Computed values

Q: What does r2SCAN give for HfTi5C3 in C2/m?
A: The B0 is 190 GPa.

Q: What does r2SCAN give for K2Cu2Pt3S8 in C2/m?
A: The B0 is 47 GPa.

Task: estimate the PBEsol result for Pd3As2Se4 in Pbca.
Answer: B0 108 GPa

Q: What does r2SCAN give for LiHf3NiPd2AlSn2 in Imm2?
A: The B0 is 132 GPa.

Task: estimate the r2SCAN result for Mn4VN5 in P4/nmm.
Answer: B0 210 GPa

Task: estimate the r2SCAN result for Be4ZrN4 in C2/c.
Answer: B0 210 GPa

Experimentally, Bi2O3 (alpha, monoclinic, P21/c) has a bulk modulus of 85.4 GPa (powder, 300 K, high-pressure synchrotron XRD).
Task: estimate the r2SCAN+rVV10 result for epsilon-Bi2O3.
Answer: B0 36 GPa

Q: What does r2SCAN+U give for ZnFe7Si4O16 in P2_1/c?
A: The B0 is 139 GPa.